Simulation summary

Y2AuGa3 (space group P3m1) was studied in DFT-PBEsol, where its E_f equals -0.79 eV per atom.
orthorhombic Sc3AuO (space group No. 74) was studied in DFT-r2SCAN, where its E_f equals -1.79 eV per atom.
Na3ScBr6 (space group P-31c) was studied in DFT-HSE06, where its E_f equals -1.81 eV per atom.
tetragonal Rb2AuI4 (space group No. 123) was studied in DFT-r2SCAN, where its E_f equals -1.01 eV per atom.
Within DFT-r2SCAN, monoclinic HfZr4N4 (space group No. 12) is found to have an E_f of -1.74 eV per atom.
Within DFT-r2SCAN, orthorhombic Sc4ZnS2 (space group No. 63) is found to have an E_f of -1.34 eV per atom.
Within r2SCAN+rVV10, rhombohedral NaAsTe2 (space group No. 166) is found to have an E_f of -0.41 eV per atom.
Within DFT-r2SCAN, rhombohedral NaTbSe2 (space group No. 166) is found to have an E_f of -2.00 eV per atom.
cubic platinum (space group No. 225) was studied in DFT-PBEsol, where its E_f equals 0.00 eV per atom.
Within DFT-r2SCAN, triclinic Sr3LaFe2Ta2O12 (space group No. 1) is found to have an E_f of -3.00 eV per atom.
Experiment gives CdTiO3 (R-3) a formation enthalpy of -1231 kJ/mol, or -2.551 eV/atom (298 K, Barin's thermochemical tables). Within DFT-HSE06, orthorhombic cadmium metatitanate (space group No. 62) is found to have an E_f of -2.35 eV per atom.
Within r2SCAN+U, trigonal Mn3Nb6O11 (space group No. 164) is found to have an E_f of -2.46 eV per atom.
Within r2SCAN+rVV10, orthorhombic KBa2O (space group No. 67) is found to have an E_f of -1.41 eV per atom.
Within DFT-HSE06, rhombohedral HgGa4As4Se (space group No. 160) is found to have an E_f of -0.42 eV per atom.
Within r2SCAN+rVV10, NaAlTe2 (space group I-42d) is found to have an E_f of -0.80 eV per atom.
Within r2SCAN0, rhombohedral ZnAl10O16 (space group No. 160) is found to have an E_f of -3.25 eV per atom.
Within DFT-r2SCAN, PdSnSe (space group P213) is found to have an E_f of -0.51 eV per atom.
Within DFT-r2SCAN, rhombohedral silver bismuth ditelluride (space group No. 166) is found to have an E_f of -0.18 eV per atom.
Y4Zr3O12 (space group P-1) was studied in r2SCAN+rVV10, where its E_f equals -3.90 eV per atom.
Nb5Se4 (space group I4/m) was studied in r2SCAN+rVV10, where its E_f equals -0.82 eV per atom.
Within DFT-r2SCAN, tetragonal YTcSi (space group No. 129) is found to have an E_f of -0.62 eV per atom.
V7(PO4)6 (space group P-1) was studied in DFT-r2SCAN, where its E_f equals -2.50 eV per atom.
orthorhombic barium manganese tetrafluoride (space group No. 36) was studied in r2SCAN+U, where its E_f equals -3.58 eV per atom.
Within DFT-r2SCAN, monoclinic CdSnSbP (space group No. 9) is found to have an E_f of -0.11 eV per atom.
Within r2SCAN+rVV10, rhombohedral Hf4CO (space group No. 166) is found to have an E_f of -1.20 eV per atom.
CoNiSi4 (space group R-3m) was studied in DFT-r2SCAN, where its E_f equals -0.42 eV per atom.
Within r2SCAN+U, monoclinic CrTiO4 (space group No. 14) is found to have an E_f of -2.64 eV per atom.
Within rev-vdW-DF2, monoclinic Al2Te5 (space group No. 12) is found to have an E_f of -0.32 eV per atom.
LiCa3Zr3TaO12 (space group P21) was studied in DFT-r2SCAN, where its E_f equals -3.44 eV per atom.
monoclinic ZrSnF6 (space group No. 13) was studied in r2SCAN+rVV10, where its E_f equals -3.48 eV per atom.
As measured, ZnO2 (Pa-3) has a formation enthalpy of -300 kJ/mol. cubic zinc dioxide was studied in DFT-HSE06, where its E_f equals -0.78 eV per atom.
monoclinic Pr2Nd3Se6 (space group No. 12) was studied in rev-vdW-DF2, where its E_f equals -1.92 eV per atom.